A free-standing 2D crystal of HfPtSSe3 in Cm, #8 (2 layers thick) was studied in DFT-PBEsol (remark: doubtful), where its ionization potential equals 5.31 eV.

The (11-20) surface plane of InGa2As2Bi in P3m1, #156 (8.6 Å thick) was studied in DFT-PBE, where its ionization potential equals 4.54 eV.

The (110) surface plane of zinc-blende SiGe (9.9 Å layer with hydrogen surface passivation) was studied in hybrid DFT (HSE06), where its ionization potential equals 4.94 eV.

Within DFT-PBE, the (111) surface plane of copper oxide Cu2O in Pn-3m, #224 (7.5 Å thick) is found to have an ionization potential of 4.87 eV. Experimentally, it has an ionisation energy of 5.54 eV (cuprite, simple cubic, (111) face, 300 K, photoemission with 6 eV laser light).

Within DFT (LDA), the (11-20) surface plane of lithium calcium gallium arsenide LiCaGaAs2 in P3m1, #156 (4.2 Å thick) is found to have an ionization potential of 4.53 eV.

Within DFT-PBEsol, a (110)-oriented slab of zinc selenide ZnSe (approximately 8 Å thick, with O on the outermost Se sites) is found to have an ionization potential of 5.46 eV.

Within r²SCAN+rVV10, the (11-20) surface plane of bismuth gallium oxide BiGaO3 in R3c, #161 (11.0 Å thick) is found to have an ionization potential of 6.73 eV.

The (100) surface plane of tetragonal rutile SnO2 (7.2 Å thick) was studied in HSE06@PBE, where its ionization potential equals 9.16 eV. Measurements on SnO2 (P42/mnm) find an ionisation energy of 8.6 eV.

The (010) surface plane of löllingite-type RuAs2 (15.4 Å thick) was studied in hybrid DFT (HSE06) (remark: doubtful: the step to a band edge, which was taken from another method's bands, may not hold here), where its ionization potential equals 5.39 eV.

Within DFT (LDA), the (100) surface of Sn2SSe in Pmn21 (6.2 Å film) is found to have an ionization potential of 5.38 eV.

Within DFT-PBE, the (110) surface plane of rock-salt PbTe in Fm-3m, #225 (9.3 Å thick) is found to have an ionization potential of 4.79 eV. In the lab, PbTe (Fm-3m) shows an ionisation energy of 4.9 eV (photoemission threshold).

A (10-10)-oriented slab of lithium chloride LiCl (approximately 14 Å thick, with F on the outermost Cl sites) was studied in DFT-PBEsol, where its ionization potential equals 7.04 eV.

A free-standing 2D crystal of Ge2Al2Se5 in P-3m1, #164 (1-layer slab) was studied in DFT (r2SCAN), where its ionization potential equals 5.49 eV.

Within hybrid DFT (HSE06), the (0001) surface plane of alpha-quartz GeO2 in P3_121, #152 (7.5 Å thick) is found to have an ionization potential of 9.49 eV.

Within DFT-PBEsol, the (110) surface of Na2Se3 in Cmc21 (17.3 Å film) is found to have an ionization potential of 4.75 eV.

A sheet of InGaSe2 in R3m (2 layers) was studied in PBE+D3(BJ) (remark: doubtful), where its ionization potential equals 5.37 eV.

Within HSE06@PBE, the (10-10) surface plane of 2H-LiNbS2 (5.8 Å thick) (remark: doubtful: the step to a band edge, which was taken from another method's bands, may not hold here) is found to have an ionization potential of 4.74 eV.

Within DFT (r2SCAN), the (001) surface plane of anatase HfO2 in I4_1/amd, #141 (13.2 Å thick) is found to have an ionization potential of 6.14 eV.

The (100) surface plane of orthorhombic LaInO3 (8.9 Å thick) was studied in DFT-PBEsol, where its ionization potential equals 5.70 eV.

Within PBE0@PBE, the (100) surface plane of Ga3PAs2 in Imm2, #44 (6.0 Å thick) is found to have an ionization potential of 5.90 eV.

The (110) surface plane of GeSi3 in Cmcm, #63 (12.7 Å layer with hydrogen surface passivation) was studied in HSE06@PBE, where its ionization potential equals 4.96 eV.

Within DFT-PBE, the (001) surface of α-cristobalite SiO2 in P41212 (8.5 Å film) is found to have an ionization potential of 7.88 eV. Experiment gives SiO2 (amorphous) an ionisation energy of 9.4 eV.

The (100) surface of Si2CGe in Pmn21 (10.1 Å film) was studied in DFT-PBEsol, where its ionization potential equals 4.90 eV.

A free-standing 2D crystal of CdI2-type SnSe2 (3 layers thick) was studied in HSEsol, where its ionization potential equals 6.48 eV.